When mercury(II) cyanamide in R-3m is calculated with PET-OMAD-S (machine-learned potential), the volume per atom is 14 Å³ per atom. When HgCN2 (P21/c) is measured, the volume is 15.25 Å³/atom (diffraction).

When Ca2 Cl6 Pb1 in P-31m (under biaxial strain of -0.75% in the (0001) plane) is calculated with HSE06+D3, the volume per atom is 30 Å³ per atom.

When Au2 In1 Zr3 in P4/mmm (-1% [001] uniaxial strain) is calculated with r2SCAN-L (remark: doubtful), the energy relative to the unstrained structure is 0.226 meV/atom.

We ran DFT (PBEsol) on Al3 Co1 Ni2 in P4/mmm and found that its ρ_calc is 6.150 g/cm³, its mean nearest-neighbour distance is 2.465 angstrom, its lattice parameter along the a axis is 2.826 angstrom, its lattice parameter c is 8.697 angstrom and its mean distance between the nickel site and the 14 closest atoms is 2.638 angstrom.

We ran DFT (PBEsol) on silver bismuth telluride in R-3m (initialized in the P-3m1 phase) (remark: doubtful) and found that its total-energy difference E − E_R-3m is -6.20 meV/atom.

We ran DFT (r2SCAN) on Bi1 Zr1 in P2_13 and found that its electronic density of states near the Fermi level (within about 0.2 eV) is 0.466 states/eV per atom, its Hill shear modulus is 47.93 GPa, its Young's modulus (Voigt–Reuss–Hill average) is 123.5 GPa, its single-crystal elastic constant C11 is 181.6 GPa, its single-crystal elastic constant C12 is 55.11 GPa and its single-crystal elastic constant C44 is 39.75 GPa.

When Ge1 O5 Sc2 in C2/c (-2% [010] uniaxial strain) is calculated with DD-r2SCANH, the computed minimum direct band gap is 7.622 eV.

We ran DFT (r2SCAN) on C2 Se1 Te1 Ti4 in P-6m2 (at the lattice parameters of Zr4C2TeSe) and found that its single-crystal elastic constant C44 is 36.84 GPa, its Poisson's ratio (Hill) is 0.140, its aggregate compressional wave velocity VP is 4.767 km/s, its polycrystalline shear wave velocity is 3.083 km/s and its Debye temperature from elastic constants is 389.0 K.

When Br1 O1 Tl1 in Pmmn is calculated with HSE06+D3(BJ), the computed VBM–CBM gap is 1.7 eV.

We ran DFT (r2SCAN) on Ge1 Li2 Te3 in Imm2 and found that its formation energy per atom is -0.6 eV per atom.

We ran MS0 on Ga1 In1 N2 Y4 in P-6m2 and found that its volume per atom is 20 Å³ per atom.

When Br4 Li2 Mg1 in Cmmm is calculated with DFT (r2SCAN), the computed VBM–CBM gap is 5.4 eV.

We ran DFT (r2SCAN) on WC-type molybdenum mononitride and found that its electronic density of states near the Fermi level (within about 0.2 eV) is 0.535 states/eV per atom, its average electron speed at the Fermi level is 6.437 10⁵ m/s, its Hill shear modulus is 180.8 GPa, its Young's modulus (Voigt–Reuss–Hill average) is 466.3 GPa, its single-crystal elastic constant C11 is 637.4 GPa and its single-crystal elastic constant C12 is 182.7 GPa. Experiment gives MoN (P63mc) a shear modulus of 190 GPa (ultrasonic sound velocities).

When MgCd4Zn3Te8 in P3m1 is calculated with hybrid DFT (HSE06), the ρ_calc is 5.365 g/cm³, the mean nearest-neighbour distance is 2.737 angstrom, the lattice parameter along the a axis is 4.512 angstrom, the lattice parameter c is 29.68 angstrom and the mean distance between the tellurium site and the 4 closest atoms is 2.771 angstrom.

We ran DFT (r2SCAN) on Ru13 Sn3 in Pm-3m (remark: doubtful) and found that its volume per atom is 15 Å³ per atom.

When Ti2MnRh2CuGa2 in P-4m2 is calculated with DFT (r2SCAN), the bulk modulus is 196 GPa.

When Li3 O4 U1 in I4/mmm is calculated with DFT (PBEsol), the largest atomic spin magnetic moment is 1.052 Bohr magnetons.

We ran DFT (PBEsol) on As1 Se2 Sn1 in P2_1/m and found that its ρ_calc is 5.976 g/cm³, its mean nearest-neighbour distance is 2.546 angstrom, its lattice parameter along the a axis is 4.527 angstrom, its b lattice parameter is 3.987 angstrom, its lattice parameter c is 10.84 angstrom and its conventional unit-cell parameter β is 92.35 deg.

When C6H5ClN2O2 in Pc is calculated with rVV10, the minimum first-shell distance around O is 1.256 angstrom and the first-shell O bond distance (max.) is 1.275 angstrom.

When copper indium telluride in Pmn2_1 (under biaxial strain of +1.5% in the (001) plane) is calculated with DFT (PBEsol), the energy relative to the unstrained structure is 2.194 meV/atom and the average in-plane stress (tensile positive) is 0.765 GPa.

We ran EAM (force field) on hcp nickel in P6_3/mmc (shear strain of +0.75% between the [0001] and [1-100] directions) and found that its energy relative to the unstrained structure is 0.093 meV/atom and its shear stress τ is 0.364 GPa.

We ran DFT (LDA) on Al2 Cr1 in Pnma (spin-unpolarized) and found that its electronic density of states near the Fermi level (within about 0.4 eV) is 0.949 states/eV per atom.

We ran MACE-MPA-0 (machine-learned potential) on guanajuatite (bismuth selenide) (under biaxial strain of +0.75% in the (001) plane) and found that its volume per atom is 30 Å³ per atom. Experiment gives unstrained Bi2Se3 (Pnma) a volume of 28.11 Å³/atom (diffraction).

We ran B1WC on AcCd2BiO6 in R3 (R3 order with 62% unlike pairs) (remark: doubtful: it includes the strain energy of another functional's geometry) and found that its energy relative to the R3 ordering with 71% unlike pairs is -1.636 meV/atom.